Computed values

- GaCu3Hf2 (Fmmm), neutral vacancy on the Hf sublattice (V_Hf) (next to 10 Cu, 2 Ga and 2 Hf), 36-atom supercell: r2SCAN density of states N(E) averaged over approximately EF ± 0.4 eV 0.599 states/eV per atom
- Al2AgSc2 (P4/mbm), neutral Ag antisite on the Sc site (Ag_Sc), 30-atom cell, μi = μi(pure element): PET-OMat-S (machine-learned potential) E_f 1.05 eV
- GaIn5P2As4 (P3m1), Si-for-Ga substitution (Si_Ga), on 1 of 4 sublattice sites: r2SCAN (remark: doubtful: the moment doesn't fit the electron count, so bands are partly filled on this k-mesh) calculated energy separation between the highest filled and lowest empty states 0.000 eV
- VCaRbCl6 (P312), neutral native vanadium interstitial, 27-atom cell, μi = μi(pure element): PBEsol E_f -0.32 eV
- Ti6PtNiSi8 (Pm), neutral Ni-on-Si antisite (site 7 of 8), 32-atom cell, from the pure elements: r²SCAN+rVV10 E_f -0.11 eV
- InBiS2 (P21/m): r2SCAN heat of formation -0.56 eV atom⁻¹
- TaMo4S10 (Cm), neutral S vacancy (site 5 of 10), 30-atom cell, from the pure elements: HSE06+D3(BJ) (remark: doubtful: it includes the strain energy of another functional's geometry) E_f 3.81 eV
- Sc8N5 (R-3m), neutral vacancy on the Sc sublattice (V_Sc) (site 3 of 4), 52-atom supercell: r2SCAN mean radial shift ⟨Δr⟩ of the defect's first neighbours (negative if inward) 0.134 Å, maximum displacement of a host atom from its unrelaxed position 0.143 Å
- CoTaSi (F-43m), W-for-Ta substitution (W_Ta), on 1 of 8 sublattice sites: TM energy of substitution 1.65 eV
- KNa2P (Pmmn), (010) surface, 6.4 Å film: PBEsol ionization potential 2.70 eV
- (1 0 1)-oriented Nb5Te4 surface (I4/m), thickness t = 3.4 Å: SOGGA electron work function 4.22 eV
- CuMg2TeO6 (P1), neutral vacancy on the Mg sublattice (V_Mg) (5-fold site), 30-atom supercell: HSE06 calculated energy separation between the highest filled and lowest empty states 0.942 eV, cell spin magnetic moment 3 μB, largest single-site spin moment (m_max) 1.045 μB
- ordered Cd0.125Hg0.375Zn0.5S (P3m1), neutral vacancy on the Zn sublattice (V_Zn) (site 4 of 4), 48-atom supercell: HSE06 calculated energy separation between the highest filled and lowest empty states 0.000 eV
- Ta2ZnBr2Cl4 (C2/m): r²SCAN+D3(BJ) cell volume per atom 21.6 Å^3/atom
- CoLa4Mg (F-43m), Ir-for-Co substitution (Ir_Co), on 1 of 4 sublattice sites: vdW-DF2 density of states N(E) averaged over approximately EF ± 0.4 eV 1.171 states/eV per atom
- ferroelectric TaLiO3: PBEsol cell volume per atom 10.5 Å^3/atom [experimental value: volume = 10.57 Å³/atom (293 K, diffraction)]